Simulation summary

Ti<sub>3</sub>ZrO<sub>8</sub> [Cm, monoclinic], -3% isotropic strain within the (100) plane / MACE-MPA-0+D3(BJ) (machine-learned potential) / energy relative to the unstrained structure: 18.83 meV/atom / half-trace of the in-plane stress tensor (compression negative): -8.019 GPa
cubic Ti<sub>3</sub>Sb / r²SCAN / mean atomic volume: 18 Å^3/atom; vs observed: volume = 17.76 Å³/atom (diffraction)
BiCd<sub>2</sub>PTe<sub>6</sub> [P31m, trigonal] / GGA-PBE / mean atomic volume: 32 Å^3/atom
MoW [Cmme, orthorhombic], -0.75% isotropic strain within the (001) plane / PW91 / computed electronic band gap: 0.0 eV
Ni<sub>3</sub>Pt<sub>2</sub>Fe<sub>5</sub> [P2/m, monoclinic], under an applied pressure of 4 GPa / GGA-PBEsol / computed electronic band gap: 0.0 eV
GeSb<sub>2</sub>SeTe<sub>3</sub>, sheet / SCAN (remark: doubtful: the k-points may have missed a band edge, or a crossing of bands) / directionally averaged hole effective mass (harmonic mean): 0.361 mₑ
TiTaO4 [Cmmm] / GGA-PBEsol / ρ: 7.298 g/cm^3 / average nearest-neighbor distance: 1.997 Å / lattice parameter a: 6.619 Å / lattice parameter b: 6.748 Å / unit cell dimension c: 2.984 Å / mean Ta-site bond distance (CN = 6): 2.012 Å
VTiZr<sub>2</sub>Si<sub>4</sub> [Pmm2, orthorhombic], under an applied pressure of 3 GPa / LAK / density of electronic states g(E) within roughly 0.2 eV on either side of the Fermi level: 0.442 states/eV per atom
InB<sub>2</sub>As<sub>3</sub> [Fmm2, orthorhombic] / r2SCAN+rVV10 / formation energy: 0.4 eV atom⁻¹
RuTiCa<sub>2</sub>O<sub>6</sub> [P4/mmm, tetragonal] / HSE (remark: doubtful) / highest spin moment of any atom: 1.126 Bohr magnetons
FeY<sub>2</sub>NaO<sub>6</sub> [R-3, rhombohedral], +1.5% uniaxial deformation along [0001] / PBEsol+U / highest spin moment of any atom: 3.069 Bohr magnetons
InAlO3 [R3m] / PBE+D3(BJ) (remark: without LO-TO splitting) / top zone-centre optical mode: 646 1/cm